* Ca2Au2AsBi [No. 156]: HSE06 frequency of the lowest Γ-point optical mode (negative values denote imaginary frequencies) 46.90 cm-1
* ordered CdSe0.4Te0.6 [No. 160]: AM05 formation energy per atom -0.4 eV/atom
* Hf3MoSe5Te3 [No. 156]: rev-vdW-DF2 (remark: doubtful: it includes the strain energy of another functional's geometry) formation energy per atom -0.9 eV/atom
* zinc blende gallium monoarsenide [No. 216]: PBEsol volume 23 Å³ per atom [measured: volume = 22.59 Å³/atom (diffraction)]
* BaAu2P4 [No. 70], -1% biaxial strain in the (010) plane: PBEsol (remark: without LO-TO splitting) highest optical phonon frequency at Γ 441 cm-1
* Zn2AsI [No. 122]: vdW-DF-C09 hole effective mass (harmonic mean over directions) 0.239 mₑ, frequency of the highest optical mode at Γ in the computed cell 314.5 cm-1
* Ta2Si [I4/mcm], -1.2% biaxial strain in the (110) plane: r2SCAN+rVV10 density of states N(E) averaged over approximately E_F ± 0.2 eV 0.488 states/eV per atom
* Na2PdPtP2S8 [No. 69]: PBEsol volume 23 Å³ per atom
* ScLiSe2 [No. 160]: optB88-vdW frequency of the lowest Γ-point optical mode (negative values denote imaginary frequencies) 93.93 cm-1
* WRu2Ga [P4/mmm]: PBEsol bulk modulus B 278 GPa
* LiLa2AuO2Se2 [No. 115]: LDA volume 18 Å³ per atom
* rhombohedral Sb2Te3 [R-3m], +1.6% uniaxial strain along [1-100]: rVV10 E_strain 1.263 meV/atom, longitudinal stress in uniaxial tension (+) or compression (−) 0.747 GPa
* PbLaAuSeTe2 [Cmcm], on the lattice of PbLaAgSeTe2: CAM-B3LYP computed E_g^dir 3.918 eV
* disilicon dinitride oxide [No. 36]: LDA computed E_g^dir 4.989 eV
* CsAgO2 [No. 15], on the lattice of RbAgO2: r2SCAN frequency of the lowest Γ-point optical mode (negative values denote imaginary frequencies) 49.66 cm-1, average high-frequency dielectric constant 4.015, long-wavelength refractive index n_∞ averaged over polarisation directions 2.004
* PbVO2H [No. 123], on the lattice of BaVO2H: r2SCAN density of states N(E) averaged over approximately E_F ± 0.2 eV 0.368 states/eV per atom, spin polarisation in the vicinity of the Fermi level 96.17 %, maximum local spin moment 1.588 μ_B
* iridium monoboride [No. 63]: PBEsol density of states N(E) averaged over approximately E_F ± 0.2 eV 0.197 states/eV per atom, average electron speed at the Fermi level 5.901 10⁵ m/s
* Cd3Al2Se6 [R3]: SevenNet-0 (machine-learned potential) formation energy per atom -0.7 eV/atom
* ScS [P-6m2], on the lattice of ScSe: r2SCAN density of states N(E) averaged over approximately E_F ± 0.2 eV 1.486 states/eV per atom, average electron speed at the Fermi level 2.040 10⁵ m/s
* Be2CdZnSe4 [No. 38]: r2SCAN static dielectric constant 9
* BaIrPdO6 [No. 149], -0.8% biaxial strain in the (0001) plane: MACE-MPA-0 (machine-learned potential) volume 16 Å³ per atom
* NbCu [No. 123]: r2SCAN volume 15 Å³ per atom
* Y2IrPdC [No. 123]: PET-OMat-S (machine-learned potential) frequency of the lowest Γ-point optical mode (negative values denote imaginary frequencies) 42.61 cm-1
* AgCu6Ge [No. 187]: r2SCAN+rVV10 volume 13 Å³ per atom